formula; space group; expt.; theory; result
Janus SnSSe; P3m1, #156; -; PBE+D3(BJ); CBM effective mass 0.32 m0
NaCl-type gallium(III) nitride; -; "GaN (P63mc): transverse speed of sound 4.444 km/s (single crystal, average of measured single-crystal elastic constants), Debye temperature 600 K (298 K); GaN (wurtzite, P63mc): longitudinal speed of sound 8 km/s"; PET-OMat-S (machine-learned potential); "longitudinal sound speed in the polycrystalline material 7.341 km/s; transverse wave speed cT in a polycrystalline solid 4.291 km/s; ΘD (elastic) 662.7 K"